{"compound": "Pd5InP", "space_group": "P4/mmm", "method": "r²SCAN", "density of states within about 0.2 eV of the Fermi level [states/eV per atom]": 0.160}
{"compound": "cubic O3SnSr", "system": "under uniaxial strain of +1% in the [001] direction", "method": "PET-MAD-S 1.6+D3(BJ) (machine-learned potential)", "volume [Å³ per atom]": 13, "observed": "unstrained O3SnSr (Pnma): volume 13.07 Å³/atom (diffraction)"}
{"compound": "P", "system": "nanosheet, biaxially strained in plane by -1.6%", "method": "GGA-PBE", "calculated smallest direct gap [eV]": 0.759}
{"compound": "NiPd", "space_group": "R-3m, no. 166", "method": "GGA-PBE", "lattice constant a [Å]": 2.697, "lattice constant c [Å]": 12.71, "density [g/cm³]": 10.28, "mean distance to the nearest neighbour [Å]": 2.629, "shortest distance from Pd to its first shell of neighbours [Å]": 2.629, "longest distance from Pd to its first shell of neighbours [Å]": 2.697}
{"compound": "Ag6Se5Te", "space_group": "P3m1, no. 156", "method": "r²SCAN", "calculated band gap [eV]": 0.0}
{"compound": "Ag5Bi2Cu", "space_group": "Pm, no. 6", "method": "GGA-PBEsol", "volume [Å³ per atom]": 19}
{"compound": "Mo3ReS8", "space_group": "Imm2, no. 44", "method": "PBE+D3(BJ)", "density of states within about 0.4 eV of the Fermi level [states/eV per atom]": 0.242}
{"compound": "B2 MnPd", "space_group": "Pm-3m, no. 221", "method": "RPBE", "remark": "not the ground state", "volume [Å³ per atom]": 16, "observed": "volume 15.63 Å³/atom (diffraction)"}